DFT results

ordered Cu₃Ta₀.₅Nb₀.₅Se₄ [P4̄2m] was studied in PBE+rVV10L (remark: doubtful: it includes the strain energy of another functional's geometry), where its formation enthalpy equals -0.47 eV/atom.
Within DFT-LDA, rock-salt germanium telluride is found to have a calculated min. direct gap of 0.219 eV.
NiAs-type NiTe [P63/mmc] (-1.5% biaxial strain in the (0001) plane) was studied in PW91, where its volume per atom equals 18.2 Å³/atom. As measured, unstrained NiTe (P63/mmc) has a volume of 18.15 Å³/atom (diffraction).
Within GGA-PBE, ordered Sn₀.₂₅Ge₀.₂₅Si₀.₅O₂ [Pm] (biaxially strained by +1% in the (010) plane) is found to have a maximum first-shell O–neighbour separation r_max of 2.139 Å and an εzz (z normal to the (010) plane) of -0.599 %.